First-principles data

Rb12BaSn5I12 in No. 156 by DFT-r2SCAN -> bulk modulus B 13 GPa
Mg4TeSe3 in No. 160 by r2SCAN+rVV10 -> bulk modulus B 47 GPa
lanthanum oxyorthosilicate (La2SiO5) in No. 14 by DFT-PBEsol -> bulk modulus B 98 GPa
FeGa2Al in P-421m by DFT-r2SCAN -> bulk modulus B 119 GPa
K3O in No. 193 by r2SCAN+rVV10 -> bulk modulus B 4 GPa
Bi6Mo2TeO18 in P1 by DFT-r2SCAN -> bulk modulus B 57 GPa
ZrSe3 in P21/m by r2SCAN+rVV10 -> bulk modulus B 38 GPa
TiGeO3 in No. 160 by r2SCAN+rVV10 -> bulk modulus B 128 GPa
TlY2Cu3O6 in No. 12 by r2SCAN+U -> bulk modulus B 119 GPa
NaYZn2Te4 in No. 164 by r2SCAN+rVV10 -> bulk modulus B 39 GPa
BaCuO2(O2) in P-1 by r2SCAN+U -> bulk modulus B 48 GPa
Nb6IrSi in No. 200 by DFT-r2SCAN -> bulk modulus B 209 GPa
CuZnSe2 in No. 115 by DFT-r2SCAN -> bulk modulus B 70 GPa
antimony arsenide (SbAs) in No. 186 by r2SCAN+D4 -> bulk modulus B 30 GPa
Zn2PtO4 in No. 65 by DFT-r2SCAN -> bulk modulus B 132 GPa
Gd2CoOsB4 in No. 11 by DFT-r2SCAN -> bulk modulus B 170 GPa
silver metasilicate (Ag2SiO3) in No. 14 by DFT-r2SCAN -> bulk modulus B 84 GPa
Mn3Ni2Zn in No. 164 by DFT-r2SCAN -> bulk modulus B 145 GPa
CdInGaGeN4 in No. 1 by DFT-r2SCAN -> bulk modulus B 162 GPa
NbZn2Al in No. 123 by DFT-r2SCAN -> bulk modulus B 137 GPa
NaYSi2O in No. 166 by DFT-r2SCAN -> bulk modulus B 37 GPa
Co3Ru in No. 187 by DFT-r2SCAN -> bulk modulus B 241 GPa
Pd5Cu2In2 in No. 136 by DFT-r2SCAN -> bulk modulus B 157 GPa
Ga2Al3SeI9 in No. 148 by DFT-r2SCAN -> bulk modulus B 7 GPa
AgCuZnAlSe4 in No. 82 by r2SCAN+rVV10 -> bulk modulus B 68 GPa
Be6GeO8 in No. 111 by DFT-r2SCAN -> bulk modulus B 188 GPa
RaAg in Cmcm by DFT-r2SCAN -> bulk modulus B 20 GPa
KSnS2 in R-3m by DFT-r2SCAN -> bulk modulus B 40 GPa
Ta6Nb2O13F11 in No. 12 by DFT-PBEsol -> bulk modulus B 154 GPa
lithium thiophosphate (Li3PS4) in No. 121 by DFT-r2SCAN -> bulk modulus B 35 GPa
rock-salt BaS in Fm-3m by DFT-r2SCAN -> bulk modulus B 45 GPa [experiment: bulk modulus 55.1 GPa (high-pressure X-ray diffraction)]
calcium metaborate (CaB2O4) in No. 60 by DFT-r2SCAN -> bulk modulus B 84 GPa